Calculations on CrNb6 (space group C2/m) (+2% (010) biaxial strain) with GFN1-xTB (tight binding) yield a V/N of 17.8 Å³/atom.
Calculations on SrO4 (space group P2/m) with LDA yield a V/N of 13.8 Å³/atom.
Calculations on AgHgS (space group Ima2) with SCAN+rVV10 yield a V/N of 25.0 Å³/atom.
With GGA-PBEsol, we obtain for Co6PdPt (space group Cm) a V/N of 11.7 Å³/atom.
With GGA-PBEsol, we obtain for H-type La2Si2O7 (space group P-1) (-0.8% uniaxial strain along [010]) a V/N of 12.9 Å³/atom. As measured, unstrained La2Si2O7 (P-1) has a volume of 13.17 Å³/atom (diffraction).
Calculations on Rh7Ag (space group Fm-3m) (-2.4% biaxial strain in the (001) plane) with r2SCAN+rVV10 yield a V/N of 13.6 Å³/atom.
With GGA-PBEsol, we obtain for L12 Al3Ti (space group Pm-3m) (+0.75% (001) biaxial strain) a V/N of 15.6 Å³/atom.
With GGA-PBEsol, we obtain for BaLi4As2 (space group R-3m) a V/N of 20.4 Å³/atom.
Calculations on HfPSc (space group P4/nmm) with PET-OMAD-S (machine-learned potential) yield a V/N of 18.2 Å³/atom.
With SevenNet-0 (machine-learned potential), we obtain for Pt12CoNi2 (space group I4/m) a V/N of 14.9 Å³/atom.
With r²SCAN, we obtain for HgSSe5Zn5 (space group R3) a V/N of 23.2 Å³/atom.
Calculations on CoMoNiSi6 (space group Imm2) with MACE-MPA-0 (machine-learned potential) yield a V/N of 13.7 Å³/atom.
Calculations on CoRh3 (space group Pm-3m) (ε_[110] = +1.5%, uniaxial) with SevenNet-l3i5 (machine-learned potential) yield a V/N of 13.4 Å³/atom.
Calculations on RbCdCl2Br (space group P4/mmm) (-1% uniaxial strain along [001]) with GGA-PBEsol yield a V/N of 28.9 Å³/atom.
With HSE, we obtain for As2KMg4P (space group P4/mmm) (at 4 GPa) a V/N of 22.2 Å³/atom.
Calculations on Cd2Hg3S4Se (space group Imm2) with GGA-PBEsol yield a V/N of 25.9 Å³/atom.
With SG4, we obtain for PPbPt5 (space group P4/mmm) (-2.4% (110) biaxial strain) a V/N of 15.7 Å³/atom.
Calculations on Na3Te4V (space group I-43m) with r²SCAN yield a V/N of 31.0 Å³/atom.
With GGA-PBEsol, we obtain for Ca5Ir2MgO12 (space group P1) a V/N of 13.2 Å³/atom.
Calculations on AuSbSn (space group F-43m) with r²SCAN yield a V/N of 26.1 Å³/atom.
Calculations on TiP-type AsHf (+3% (0001) biaxial strain) with GGA-PBEsol yield a V/N of 19.9 Å³/atom.
With PET-OMat-S (machine-learned potential), we obtain for InMgPdZr (space group F-43m) a V/N of 19.6 Å³/atom.
With r²SCAN, we obtain for CuNb2Sb3 (space group P-4m2) a V/N of 19.8 Å³/atom.
With GGA-PBEsol, we obtain for CdPb3Se2Te2 (space group R-3m) (-1.5% (11-20) biaxial strain) a V/N of 28.7 Å³/atom.